Simulation summary

crystal & space group & system & lab value & functional & remark & result \\
\hline
B4Ge & R-3m & - & - & r²SCAN & doubtful: it includes the strain energy of another functional's geometry & formation energy from the elements 0.3 eV/atom \\
ordered Hf₀.₅Zr₀.₅MnSi & P6̄2m & - & - & SevenNet-l3i5 (machine-learned potential) & - & elastic tensor component C44 82.51 GPa \\
fluorite-type NiSi₂ & - & - & - & RPBE & - & DOS within ~0.2 eV of E_F 0.307 states/eV per atom; Fermi velocity averaged over the Fermi surface 7.060 10⁵ m/s; Voigt–Reuss–Hill shear modulus 45.63 GPa; VRH Young's modulus 122.9 GPa; elastic tensor component C11 169.6 GPa; elastic tensor component C12 115.7 GPa \\
Nb₃ReS₄Se₄ & P3m1 & - & - & PBE+D3(BJ) & - & formation energy from the elements -0.8 eV/atom \\
InAl₄BN₆ & P3m1 & - & - & optB88-vdW & doubtful: it includes the strain energy of another functional's geometry & formation energy from the elements -1.1 eV/atom \\
NaLi₂CuMoSe₄ & P4̄2m & - & - & GGA-PBEsol & not the ground state & largest on-site spin moment 1.277 μ_B \\
Mg₅CuO₆ & P2/m & - & - & RPBE & doubtful: it includes the strain energy of another functional's geometry & formation energy from the elements -2.2 eV/atom \\
ordered Sn₀.₅Ge₀.₅O₂ & Cmmm & (001) in-plane biaxial strain of +0.5% & - & PET-MAD-S 1.6 (machine-learned potential) & without LO-TO splitting & highest-frequency Γ mode without LO–TO splitting 793 cm^-1 \\
KNa₂AuO₂ & I4mm & - & KNa2AuO2 (Pnnm): volume = 18.71 Å³/atom (diffraction) & PBEsol+D4 & - & mean atomic volume 18 Å3/atom \\
Ti2NbTaSi4 & Pmmm & - & - & TPSS & - & DOS within ~0.2 eV of E_F 0.523 states/eV per atom \\
C15 ZrZn₂ & - & at 6 GPa & ZrZn2 (Fd-3m) at ambient pressure: volume = 16.86 Å³/atom (diffraction) & DFT-LDA & - & mean atomic volume 15 Å3/atom \\
Rb₁₂IClBr₁₀ & C2/m & - & - & AM05 & - & electron effective mass m* 0.34 m_e \\
ordered Zr₀.₅Ti₀.₅O₂ & P2₁ & - & Zr0.5Ti0.5O2 (orthorhombic, Pbcn): density = 5.15 g/cm³ (theoretical density from unit cell) & DFT-LDA & - & unit-cell edge length a 4.907 Å; b lattice parameter 5.030 Å; cell length c 5.064 Å; density ρ 5.465 g/cm³; average nearest-neighbor distance 1.977 Å; lattice angle β of the conventional cell 99.12 deg \\
ordered Sn₀.₈Ge₀.₂SSe & P3m1 & - & - & PET-OMat-S+D3(BJ) (machine-learned potential) & without LO-TO splitting & highest-frequency Γ mode without LO–TO splitting 338 cm^-1 \\
NaSrLaWO₆ & F4̄3m & - & - & revPBE & doubtful & hole eff. mass (directional harmonic avg.) 2.308 m_e \\
PbMg₅S₃Se₃ & Cm & - & - & r²SCAN & - & mean bond length between the Mg site and its 4 nearest neighbours 2.533 Å \\